Computed values

monoclinic Cr1 F5 Ti1 [C2/c, no. 15]
functional: r²SCAN
density: 3.35 g/cm³
energy above competing phases: 36 meV/atom
cohesive energy: 5.03 eV/atom

alpha-MoB
functional: r2SCAN, at 300 K with vibrations
volume at 300 K with vibrations by r2SCAN: 10.38 Å³ per atom
expt.: volume = 10.23 Å³/atom (diffraction)

rhombohedral Cl6 Cu1 In1 Rb2 [R3, no. 146]
functional: HSE
calculated least direct gap: 2.41 eV

monoclinic B1 Na1 O3 Zn1 [C2/c, no. 15]
functional: HSE
volume: 10.2 Å³/atom

delafossite AgRhO₂ [R-3m, no. 166]
functional: r²SCAN
shear modulus: 39 GPa
Young's modulus: 110 GPa

rhombohedral B1 Be2 Mo1 [R-3m, no. 166]
functional: GGA-PBE
shear modulus: 167 GPa
Young's modulus: 394 GPa

orthorhombic Ba2 O5 Tl2 [Pnma, no. 62]
functional: HSE
calculated least direct gap: 1.23 eV

orthorhombic Fe2 Li2 Ni1 O5 [Cmcm, no. 63]
functional: r2SCAN+U
calculated band gap: 1.88 eV

orthorhombic Co6 Sn5 Y3 [Immm, no. 71]
functional: r²SCAN
net moment: 0.00 μB/atom

KPtTlH6 [F-43m]
functional: HSE
calculated band gap: 3.26 eV

orthorhombic Bi1 O4 V1 [Pmn2₁, no. 31]
functional: GGA-PBE
net moment: 0.00 μB/atom

monoclinic Bi1 Cl3 [P2₁/m, no. 11]
functional: HSE
calculated band gap: 3.97 eV

tetragonal Pb1 Th1 [P4/mmm, no. 123]
functional: r²SCAN
energy of formation: -0.42 eV/atom

tetragonal Li1 O6 Ru1 W1 [P-42₁m, no. 113]
functional: r2SCAN+U
net moment: 0.00 μB/atom

rhombohedral Mo6 Pa1 S8 [R-3, no. 148]
functional: r²SCAN
remark: the magnetic order is undecided
largest atomic moment: 0.92 μB
magnetisation: 0.04 T
lead of parallel spins over the best other order: 0.0 meV per magnetic atom

orthorhombic B3 Li1 O5 [Amm2, no. 38]
functional: r2SCANh
net moment: 0.00 μB/atom

orthorhombic Co2 H1 Hf1 Mn1 [Immm, no. 71], transition: Curie
functional: r2SCAN linear response, mean field
mean-field Curie temperature by linear response: 1609 K

trigonal Al1 O8 Rb1 W2 [P-3m1, no. 164]
functional: PBE0
calculated band gap: 7.19 eV

monoclinic As1 Cd1 Cl1 O2 [P2₁, no. 4]
functional: HSE06+D3
calculated band gap: 3.78 eV

triclinic Ag2 O13 S4 [P1, no. 1]
functional: r2SCAN+rVV10
net moment: 0.00 μB/atom

tetragonal Cl2 Gd1 La1 O2 [P4mm, no. 99]
functional: r²SCAN
calculated band gap: 4.54 eV

orthorhombic Cs1 Dy1 Te3 Zn1 [Cmcm, no. 63]
functional: GGA-PBE
volume: 37.6 Å³/atom
expt.: volume = 35.46 Å³/atom (153 K, diffraction)

monoclinic Cs2 Hg1 I4 [P2₁/m, no. 11]
functional: r2SCAN+rVV10
density: 4.90 g/cm³
energy above competing phases: -6 meV/atom
cohesive energy: 2.36 eV/atom

cubic K₂SiF₆ [Fm-3m, no. 225]
functional: G₀W₀@r2SCAN
least direct gap by G0W0 from r2SCAN: 13.16 eV
excess of the least direct gap over the band gap by G0W0 from r2SCAN: 0.00 eV
expt.: optical gap = 9.6 eV (powder, 7.3 K, exciton peak in synchrotron VUV luminescence excitation spectrum)